DFT results

When InGaSeTe (space group #69) (+1.5% strain along [010], no Poisson relaxation) is calculated with GGA-PBE, the calculated band gap is 0.00 eV.
We ran LDA on zinc silicon nitride (space group #156) (5 GPa) and found that its volume is 9.9 Å³/atom.
When InB3N4 (space group P3m1) is calculated with GGA-PBE (remark: without LO-TO splitting), the highest zone-center phonon is 1176 cm-1.
We ran GGA-PBE on Zn2PbGeO6 (space group #146) (remark: without LO-TO splitting) and found that its highest zone-center phonon is 589 cm-1.
When InGa3Al2N6 (space group #156) ((0001)-plane biaxial strain: +2.4%, cell clamped out of plane) is calculated with PET-MAD-S 1.6 (machine-learned potential), the energy relative to the unstrained cell is 17.91 meV/atom and the mean in-plane stress, positive in tension is 9.745 GPa.
When HfZr3C2N2 (space group #25) is calculated with PET-OMat-S (machine-learned potential), the volume is 12.5 Å³/atom.
When YMg2 (space group P6/mmm) is calculated with BLYP, the volume is 26.9 Å³/atom. When YMg2 (P63/mmc) is measured, the volume is 25.65 Å³/atom (diffraction).
We ran GGA-PBEsol on LiZrPt2 (space group Fm-3m) and found that its lowest optical phonon at the zone centre (negative if imaginary) is 94.38 cm⁻¹.